formula, symmetry, system, theory, remark, result, measured
Bf-TiB, -, -, r²SCAN, -, mean atomic volume 10.6 Å3/atom, TiB (Pnma): volume 10.67 Å³/atom (diffraction)
Mg8V5O16, "C2/m, #12", -, r²SCAN+U, -, density 4.03 g/cm3; signed distance to the hull of all other phases (positive above) 104 meV per atom, -
ZnNi2O3(O2), "C2/m, #12", -, r²SCAN, -, formation enthalpy -0.98 eV/atom, -
alpha-Fe2O3, "R-3c, #167", -, r²SCAN+U, -, mean atomic volume 10.1 Å3/atom, volume 10.06 Å³/atom (diffraction)
Cu2SiTe3(110) surface, "Cc, #9", -, r²SCAN+rVV10, -, surface energy γ 0.50 J/m^2, -
chalcopyrite ZnGeP2, "I-42d, #122", -, Boltzmann equation in the hybrid HSE06, -, "κ_L anisotropy (max/min) at 300 K from the HSE06 phonon BTE 1.04; smallest principal value of the HSE06 BTE lattice thermal conductivity tensor at 300 K 40.29 W/m·K; mean relative phonon linewidth at 300 K (HSE06) 0.7 %; average κ_L at 300 K (HSE06, BTE) 40.89 W/m·K", "thermal conductivity 0.35 W/(cm K), or 35 W/(m K) (chalcopyrite, single crystal)"
Cu2SiS3, "Cmc2_1, #36", "temperature: 600, carriers: holes, doping: 19", phonons at Γ and the response to a field (r²SCAN+rVV10), -, "relative permittivity ε_r (static, AMSET input) 9.5; effective POP energy 51 meV", -
Sc3GeN2, "P-3m1, #164", -, r²SCAN, -, mean atomic volume 14.0 Å3/atom, -
Sc3TiN4, "R-3m, #166", spin-orbit: if heavy, isotropic Eliashberg theory in r²SCAN, -, "T_c (iso. Eliashberg, r2SCAN, incl. any SOC correction) 0.3 K", -
La3AlO, "Pm-3m, #221", -, "r²SCAN, from the optical spectrum", -, free-carrier plasma energy 3.85 eV, -
MnV2O5, "Cmcm, #63", temperature: 300, "Boltzmann equation in PET-OMat, on a structure that the potential relaxed and DFT didn't", without scattering by spins, "average lattice thermal conductivity at 300 K from the Boltzmann transport equation with a machine-learned potential 3.01 W/m·K; lattice thermal conductivity (LTC) along the highest-LTC direction, MLFF-based BTE, 300 K 4.15 W/m·K; κ_L along the lowest-κ direction at 300 K (MLIP, BTE) 1.63 W/m·K; ratio of κ_L along the most conductive direction to that along the least conductive at 300 K (Boltzmann transport, ML interatomic potential) 2.55; orientation-averaged phonon thermal conductivity at 300 K excluding phonon-isotope scattering (BTE with MLIP force constants) 3.01 W/m·K; κ_lat (a axis, 300 K, MLIP-BTE) 4.15 W/m·K", -
Ti3Pd2, "P4/mmm, #123", -, r²SCAN, -, "degree of current spin polarization (negative when minority-spin dominated) 10 %; minimum plasma energy ħω_p over all directions 2.74 eV; maximum directional plasma frequency ω_p,max 3.72 eV; ρλ figure of merit 13.7 10⁻¹⁶ Ω m²; best-axis ρλ product 11.6 10⁻¹⁶ Ω m²; product of bulk resistivity and mean free path along the least favourable axis 21.4 10⁻¹⁶ Ω m²", -
BaZnO2, "P3_121, #152", -, "a photodiode's simulation (drift-diffusion, with HSE06's gap and AMSET on r²SCAN's bands)", -, photodiode f_3dB 3.09 GHz; efficiency-bandwidth product 3.09 GHz; photodiode saturation current density 248.5 A/cm²; quantum efficiency under 193 nm illumination 100 %, -
3R-TaS2, -, -, r²SCAN+rVV10, -, degree of current spin polarization (negative when minority-spin dominated) 17 %; rms group velocity of electrons at the Fermi energy 2.55 10⁵ m/s; minimum plasma energy ħω_p over all directions 0.51 eV; ρλ figure of merit 26.9 10⁻¹⁶ Ω m²; best-axis ρλ product 18.3 10⁻¹⁶ Ω m²; product of bulk resistivity and mean free path along the least favourable axis 409.0 10⁻¹⁶ Ω m², -
LaRhP, "I4_1md, #109", -, r²SCAN, -, density 7.35 g/cm3; signed distance to the hull of all other phases (positive above) -20 meV per atom; cohesive energy E_c 5.65 eV/atom; Fermi-level density of states 0.50 per eV per atom, -
Pt5Ge2, "C2/c, #15", -, r²SCAN, -, room-temperature resistivity 42.9 μΩ-cm, -
hexagonal FeInO3, -, -, r²SCAN+U, -, modulus of rigidity (G) 75 GPa; Young's modulus E 198 GPa, -
SrCaSi4, "I-4m2, #119", spin-orbit: if heavy, anisotropic Eliashberg theory in r²SCAN, -, "superconducting transition temperature from anisotropic Eliashberg theory in r2SCAN, including any correction for spin-orbit coupling 0.4 K", -
orthorhombic perovskite CaZrO3, -, -, PBE0, -, formation enthalpy -3.45 eV/atom, "formation enthalpy -1767 kJ/mol (298 K, Kubaschewski's thermochemical tables)"
Li2HgSnTe4, "I-42m, #121", -, r²SCAN+rVV10, -, density 5.43 g/cm3; signed distance to the hull of all other phases (positive above) 7 meV per atom; cohesive energy E_c 2.73 eV/atom, -
TlPd2Se3, P-3m1, temperature: 300, HSE06, -, "phonon thermal conductivity in the direction of highest conductivity at 300 K from HSE06 Boltzmann transport calculations 1.44 W/m·K; average lattice thermal conductivity without isotope scattering at 300 K from the Boltzmann transport equation using HSE06 1.10 W/m·K; Γ_4ph/Γ_total of heat-carrying modes (300 K, BTE, HSE06) 21.8 %; phonon mean free path at 50% cumulative lattice thermal conductivity at 300 K (BTE, HSE06) 7.7 nm; κ_ph(300 K) along a from HSE06 Boltzmann transport calculations 1.44 W/m·K; lattice thermal conductivity along the b axis at 300 K from the Boltzmann transport equation with HSE06 1.44 W/m·K", -
double perovskite La2ZnTiO6, -, -, r²SCAN, -, density 6.54 g/cm3; signed distance to the hull of all other phases (positive above) -2 meV per atom; cohesive energy E_c 6.38 eV/atom, -
corundum-type Mg4Ta2O9, P-3c1, temperature: 300, HSE06, -, "lattice thermal cond. κ_latt ∥ c (T = 300 K, HSE06, Boltzmann eq.) 7.93 W/m·K", -
NaCd2(11-22) surface, "P6/mmm, #191", -, PBEsol, -, surface energy γ 0.46 J/m^2, -
C49 HfSi2, -, -, r²SCAN+rVV10, -, "maximum directional plasma frequency ω_p,max 4.66 eV", -
La3MoO6, R-3, -, r²SCAN+U, -, lowest optical phonon frequency ω_opt(Γ) 81 cm-1, -
karrooite (MgTi2O5), Cmcm, temperature: 300, r²SCAN+U, -, r²SCAN+U Boltzmann transport lattice thermal conductivity κ_lat along [001] at 300 K 10.56 W/m·K, -
TlBiSe2, "R-3m, #166", -, "AMSET without the carriers' screening of phonons (r²SCAN's bands fitted to HSE06's, with spin-orbit coupling)", -, "fraction of electron scattering due to polar phonons in the pure crystal at 600 K 97 %; best-to-worst-axis S²σ ratio at 600 K from AMSET, at the electron concentration that maximizes the best-axis S²σ 1.0; AMSET power factor at 600 K and optimal electron doping along the most favourable axis 13.7 μW/(cm K²); electron conductivity σ_n at 600 K (10¹⁹ electrons/cm³, AMSET) 138 S/cm; electron drift mobility μ computed using AMSET at a carrier density of 10¹⁹ cm⁻³ and 600 K 85 cm² V⁻¹ s⁻¹", -
Sc2Bi, "P4/nmm, #129", -, r²SCAN+rVV10, the magnetic order is undecided, largest atomic magnetic moment 0.36 μ_B; magnetization 0.07 T; Fermi-level spin polarization magnitude 12 %; ferromagnetic stabilization energy relative to the lowest competing magnetic order 3 meV per magnetic atom, -
Ta2Cr3Si, "P6_3/mmc, #194", -, r²SCAN+rVV10, -, density 11.21 g/cm3; signed distance to the hull of all other phases (positive above) 9 meV per atom; cohesive energy E_c 5.76 eV/atom; Fermi-level density of states 0.31 per eV per atom, -
A-type Y2O3, "P-3m1, #164", -, r²SCAN, -, mean atomic volume 13.5 Å3/atom, Y2O3 (Ia-3): volume 14.87 Å³/atom (diffraction)
liebenbergite (Ni2SiO4), -, -, r²SCAN+U, -, "phonon mean free path at 50% cumulative lattice thermal conductivity at 300 K (BTE, r2SCAN+U) 59.8 nm; Γ_4ph/Γ_total of heat-carrying phonons at 300 K (r2SCAN+U, BTE) 3.2 %", -